compound	symmetry	case	functional	result	observed
CsKTe	R-3m	-	r²SCAN+D4	heat of formation -1.20 eV/atom	-
Co₂Ru₃W	P6̄m2	-	PBEsol+SOC	density of states within about 0.2 eV of the Fermi energy 1.104 states/eV per atom; max. atomic spin moment ms 1.153 μ_B; magnitude of the largest atomic orbital magnetic moment 0.070 μ_B	-
Pb₂Sn₂STe₂Se	Pm	-	rVV10	heat of formation -0.41 eV/atom	-
Sn₃TiO₈	C222	-	hybrid DFT (HSE06)	mean atomic volume 13.0 Å^3/atom	-
As₂Se₃	P3̄m1	under an applied pressure of 1 GPa	r²SCAN+D3(BJ)	mean atomic volume 22.7 Å^3/atom	As2Se3 (P21/c) at ambient pressure: volume 25.62 Å³/atom (diffraction)
KLiBeTe2	P3m1	-	vdW-DF3-opt2	effective mass of electrons 0.21 m₀	-
PbSi₃CGe₃	Amm2	+2.25% (010) biaxial strain	HSE12s	density of states within about 0.2 eV of the Fermi energy 0.222 states/eV per atom; strain energy 6.573 meV/atom; mean in-plane normal stress in the tension-positive convention 2.450 GPa	-
K2NiF4-type ZrBa₂O₄	-	under an applied pressure of 6 GPa	DFT (r2SCAN)	mean atomic volume 16.2 Å^3/atom	ZrBa2O4 (I4/mmm) at ambient pressure: volume 17.16 Å³/atom (diffraction)